DFT results

Within DFT-LDA, cubic sodium bismuthide(110) surface (10.8 Å film) is found to have a work function φ of 2.9 eV.
Within DFT (PBEsol), W₂MoGeSi₅(010) surface in Cm (9.1 Å film) is found to have a work function φ of 4.4 eV.
Within rev-vdW-DF2, TaMo₄(110) surface in I4/m (5.0 Å film) is found to have a work function φ of 4.1 eV.
molybdenum(110) surface in Im3̄m (8.8 Å film) was studied in revPBE, where its work function φ equals 4.5 eV. Experimentally, the (110) surface of Mo (Im-3m) has a work function of 4.95 eV ((110) face).
RuAs₄(010) surface in P2₁/c (7.6 Å film) was studied in r2SCAN meta-GGA, where its work function φ equals 4.8 eV.
Within DFT (PBEsol), L12-ordered Au₃Cu(111) surface (6.9 Å film) (remark: doubtful: the k-mesh, or the interpolation on it, may be too coarse) is found to have a work function φ of 5.2 eV.
Within PBE+D3, CuBiOTe(100) surface in P4/nmm (4.0 Å film) is found to have a work function φ of 3.8 eV.
ε-Ag₃Sn(100) surface (4.9 Å film) was studied in PBE+D3(BJ), where its work function φ equals 4.4 eV.
A slab model of the (100) surface of ordered Ga₀.₂₅Al₀.₇₅ (about 13 Å thick ({211} on the underlying cubic axes), with Si for the outermost Ga) was studied in DFT (PBEsol), where its work function φ equals 4.7 eV.
Bi substituting for Se (6-fold site) in a sheet of Sb4SSe2Te3 (1 in 4) was studied in DFT-LDA (remark: doubtful), where its work function φ equals 5.4 eV.
MoCu₂Al(110) surface in P4/mmm (5.9 Å film) was studied in DFT (PBE), where its work function φ equals 4.5 eV.
manganese phosphide(001) surface in Pnma (11.6 Å film) was studied in r2SCAN meta-GGA, where its work function φ equals 4.9 eV.
Within PBEsol+D3(BJ), the (001) surface of CdSe in Fm-3m (11.5 Å film) is found to have a work function φ of 5.2 eV.
Within DFT (PBEsol), TaMoN(100) surface in P4/nmm (4.6 Å film) is found to have a work function φ of 4.2 eV.
Within BLYP, Rh₃Al(0001) surface in P6₃/mmc (4.3 Å film) is found to have a work function φ of 4.5 eV.
Within DFT (PBEsol), CeTiS₂(112̄0) surface in R3̄m (7.5 Å film) is found to have a work function φ of 3.0 eV.